Computed values

| compound | space group | system | theory | remark | result | experiment |
|---|---|---|---|---|---|---|
| SrScPt2Zn | F222, no. 22 | - | AM05 | - | electronic density of states near the Fermi level (within about 0.4 eV) 0.534 states/eV per atom | - |
| Mg3Zn3S2Te4 | P1, no. 1 | - | DFT-PBEsol | - | cell volume per atom 26.9 Å³ per atom | - |
| Na2MgSnSe4 | I-4, no. 82 | - | DFT (r2SCAN) | - | cell volume per atom 29.4 Å³ per atom | - |
| SrMnGe | P4/nmm, no. 129 | uniaxially strained by -2% along [001] | PBEsol+SOC | - | electronic density of states near the Fermi level (within about 0.2 eV) 0.679 states/eV per atom; maximum site-projected spin moment 2.295 μ_B; magnitude of the largest atomic orbital magnetic moment 0.026 μ_B | unstrained SrMnGe (P4/nmm): ordered moment 3.29 μB (for Mn, at a low temperature, by neutron diffraction) |
| HfNb2O7 | Pa-3, no. 205 | - | HISS | - | theoretical lowest direct bandgap 6.114 eV | - |
| YSc2Ga2N5 | I4/mmm, no. 139 | - | RS-DDH | - | theoretical lowest direct bandgap 0.926 eV | - |
| Zn4SSeTe2 | P3m1 | - | PET-MAD-S 1.6 (machine-learned potential) | - | isotropic shear modulus μ (Hill approximation) 27.64 GPa; Young's modulus E in the Hill approximation 71.10 GPa; c11 92.63 GPa; c12 39.38 GPa; c13 31.37 GPa; c33 109.4 GPa | - |
| MnAlF5 | Immm, no. 71 | - | hybrid DFT (HSE06) | - | theoretical E_gap 5.82 eV | - |
| TiGeO4 | Cmmm, no. 65 | pressurized to 5 GPa | DFT (r2SCAN) | doubtful: two programs disagree under PBEsol | direction-averaged lattice contribution to the thermal conductivity at room temperature 27.80 W/m·K; lattice thermal conductivity (κxx + κyy + κzz)/3 at room temperature with one isotope per element 28.44 W/m·K | - |
| α-quartz GeO2 | P3121 | -3% biaxial strain in the (0001) plane | DFT (r2SCAN) | without LO-TO splitting | highest optical phonon frequency at Γ 938 cm⁻¹ | unstrained GeO2 (P3121): highest zone-centre phonon 960 cm⁻¹ (Raman) |
| MgSnF6 | Fm-3m, no. 225 | pressurized to 4 GPa | DFT (r2SCAN) | - | cell volume per atom 14.6 Å³ per atom | - |
| Bi2Te3 | R3m, no. 160 | - | r2SCAN+rVV10 | - | theoretical lowest direct bandgap 0.556 eV | Bi2Te3 (R-3m): smallest direct gap 0.18 eV |